{"formula": "CsIO3 (cesium iodate)", "sg": "R3m, rhombohedral", "xc": "PBE0", "lattice parameter along the a axis [Å]": 6.690, "unit-cell parameter c [Å]": 8.215, "experimental value": "a = 6.605 Å"}
{"formula": "ClMoNa3O4", "sg": "P4/nmm, tetragonal", "xc": "r²SCAN0", "lattice parameter along the a axis [Å]": 7.418, "unit-cell parameter c [Å]": 5.288, "experimental value": "a = 7.494, c = 5.341 Å (296 K, diffraction)"}